Calculated properties

Pd$_{4}$Au$_{4}$Ge (I4/mmm) by r²SCAN (remark: without LO-TO splitting) => highest Γ-point phonon frequency 179 1/cm
La6AsP3Se2 (C2), +2.4% biaxial strain in the (100) plane by r²SCAN => lowest optical phonon frequency at Γ (imaginary shown as negative) 88.42 1/cm
PdPt$_{3}$Ag$_{2}$S$_{6}$ (C2/m) by r²SCAN (remark: doubtful) => electron effective mass m* 0.26 m₀
I8BrCl3 (P1) by r²SCAN+D3(BJ) => lowest optical phonon frequency at Γ (imaginary shown as negative) 12.95 1/cm
Ti$_{3}$Rh (Fm-3m) by HSE12s (remark: not the ground state) => bulk modulus K 158 GPa
Au$_{2}$AgZn (P4/mmm) by WC => bulk modulus K 148 GPa
SrO (strontia) (P6$_{3}$/mmc), wurtzite-type initial configuration by GGA-PBEsol => shear modulus (VRH average) 25.72 GPa, VRH-averaged elastic modulus E 69.30 GPa, energy difference ΔE vs. the rock salt (B1) structure 73.67 meV per atom, isotropic Poisson ratio (VRH) 0.347 [measured: SrO (Fm-3m): shear modulus = 58.7 GPa; SrO (cubic, Fm-3m): Young's modulus = 143 GPa (polycrystal, 293 K), Poisson's ratio = 0.21 (polycrystal, 293 K)]
zinc-blende AlAs (F-43m), +1.5% shear strain between [001] and [110] by PET-MAD-S 1.6 (machine-learned potential) => average lattice thermal conductivity at room temperature 94.16 W m⁻¹ K⁻¹, Tr(κ$_{L}$)/3 at room temperature with zero isotopic mass variance 94.16 W m⁻¹ K⁻¹ [measured: unstrained AlAs (F-43m): thermal conductivity = 0.8 W/(cm K) (300 K)]
LaCu$_{2}$Zn$_{2}$B (P4/mmm) by MACE-MPA-0 (machine-learned potential) => volume 16.1 A^3/atom
Pb$_{3}$S$_{2}$Se (P-3m1) by rMGGAC (remark: doubtful) => direction-averaged hole mass m$_{h}$ (harmonic mean) 0.131 m₀
Ca$_{2}$FeO$_{3}$ (Immm), in the Sr$_{2}$FeO$_{3}$ lattice by r²SCAN-L => total magnetic moment per atom 0.52 μB/atom
ordered Zn$_{0.25}$Hg$_{0.75}$S (Amm2) by r²SCAN => ρ 6.484 g cm⁻³, mean NN distance 2.440 Å, unit cell dimension a 4.101 Å, cell length b 10.19 Å, unit cell dimension c 9.748 Å, average S-site bond length (4 nearest neighbors) 2.516 Å
ordered Hf$_{0.5}$Ti$_{0.5}$Ag (P4mm) by r²SCAN => density of electronic states g(E) within roughly 0.2 eV on either side of the Fermi level 0.553 states/eV per atom, Fermi-surface average of v$_{F}$ 4.259 10⁵ m/s, Drude ħω_p (rms average over x, y and z) 4.067 eV, ħω_p,ab 4.364 eV, bare c-axis plasma frequency ω$_{p}$,c 3.398 eV, direction-averaged ρλ 13.81 10⁻¹⁶ Ω m²
Ca$_{2}$AgSn (Fm-3m) by r²SCAN => elastic stiffness coefficient c$_{44}$ 35.20 GPa, isotropic Poisson ratio (VRH) 0.308
TiSiO$_{4}$ (titanium orthosilicate) (I-4), under biaxial strain of -1.5% in the (001) plane by HSE06 (remark: doubtful: the result may owe much to the strain of another method's geometry) => calculated bandgap energy 5.91 eV
YTeF (P63mc), on the lattice of YSeF by PBEsol+D3(BJ) => calculated bandgap energy 1.34 eV
Au$_{2}$GaSb (R-3m) by GGA-PBEsol (remark: without LO-TO splitting) => highest Γ-point phonon frequency 163 1/cm
W$_{2}$MnCr$_{3}$ (Amm2) by GGA-PBEsol => volume 12.6 A^3/atom
CrCdInF6 (P312) by HSE06 => direction-averaged hole mass m$_{h}$ (harmonic mean) 2.325 m₀, shear modulus (VRH average) 9.75 GPa, VRH-averaged elastic modulus E 26.49 GPa, elastic stiffness coefficient c$_{11}$ 66.77 GPa, elastic stiffness coefficient c$_{12}$ 44.88 GPa, elastic stiffness coefficient c$_{13}$ 18.76 GPa
ordered Mg$_{0.5}$Cd$_{0.5}$Se (I-42d) by PET-OMAD-S (machine-learned potential) => volume 27.1 A^3/atom
Hf2NbBi (P4/mmm), on the lattice of Hf2NbSb by HSE06 => lowest optical phonon frequency at Γ (imaginary shown as negative) 102.5 1/cm
LaMgAg (I4/mmm) by GGA-PBEsol => ΔH$_{f}$ -0.18 eV atom⁻¹
CaZnSe$_{2}$ (R-3m) by HSE06 => volume 22.4 A^3/atom
Nb$_{2}$CdC (P6$_{3}$/mmc) by GGA-PBEsol => volume 15.4 A^3/atom
Zn2Al (C2/m) by PET-OMAD-S (machine-learned potential) (remark: doubtful: it relaxed to a cell whose proportions differ from the given one's by over 8%) => volume 14.9 A^3/atom
Rb$_{2}$AsCl$_{5}$ (I4mm) by r²SCAN => ε(0) 7.2
Hg3CdS4 (P-43m) by r²SCAN (remark: without LO-TO splitting) => highest Γ-point phonon frequency 279 1/cm
ZnAlBSe$_{4}$ (I-4), in the ZnAlBS$_{4}$ lattice by r²SCAN => mean NN distance 2.115 Å, Se-site bond distance averaged over the first neighbor shell 2.028 Å
Cs$_{2}$Na$_{3}$LiAsP (Pm) by GGA-PBEsol => lowest optical phonon frequency at Γ (imaginary shown as negative) 39.39 1/cm
RbLi2F3 (I4/mmm) by r²SCAN => unit cell dimension a 3.857 Å, unit cell dimension c 9.775 Å, ρ 3.570 g cm⁻³, mean NN distance 2.065 Å
ZrSn$_{2}$S$_{5}$Se (P3m1) by r²SCAN+D3(BJ) => volume 23.3 A^3/atom
Tl3VO4 (Imm2), +0.75% uniaxial strain along [100] by MACE-MPA-0 (machine-learned potential) => volume 22.1 A^3/atom